Calculated properties

formula  space group  case  observed  functional  remark  result
ordered TiTe0.25S0.75  P-6m2  -  -  GFN1-xTB (tight binding)  -  electronic DOS in a window of about ±0.2 eV centered on the Fermi energy 4.510 states/eV per atom
HfGeN2  P4/mmm  -  -  MACE-MPA-0 (machine-learned potential)  -  formation enthalpy -0.51 eV atom⁻¹
rock-salt CaS  Fm-3m  +1.5% biaxial strain in the (001) plane, other dimensions held  -  WC  doubtful  electron effective mass m* 0.43 m0
GeBi2Te4  -  freestanding sheet, biaxial strain ε∥ = +3%  -  LDA  -  ΔE vs. the undeformed cell 13.71 meV atom⁻¹; avg. in-plane σ2D (tension > 0) 3.079 N/m
MgZn2O3  Cm  +1% biaxial strain in the (010) plane  -  PBE  -  first-shell O bond distance (max.) 2.029 Å; out-of-plane strain ε⊥ for the (010) orientation -0.984 %
Rh3GdB  Pm-3m  -  a = 4.191 Å (cubic perovskite, powder XRD)  PBEsol  -  cell parameter a 4.163 Å; crystallographic density Dx 10.97 g/cm^3; mean nearest-neighbour (NN) spacing 2.254 Å; min. Rh–1NN distance 2.081 Å; first-shell Rh bond distance (max.) 2.081 Å
Ni3RuSi4  Pm  (001)-plane biaxial strain: +0.5%  -  PBE  -  cell parameter a 5.475 Å; b-axis lattice constant 3.084 Å; lattice constant c 6.008 Å; crystallographic density Dx 6.376 g/cm^3; mean nearest-neighbour (NN) spacing 2.327 Å; min. Si–1NN distance 2.304 Å
FeBC  P63mc  lattice fixed to that of OsBC  -  PBE  -  total magnetic moment per atom 0.95 μ_B/atom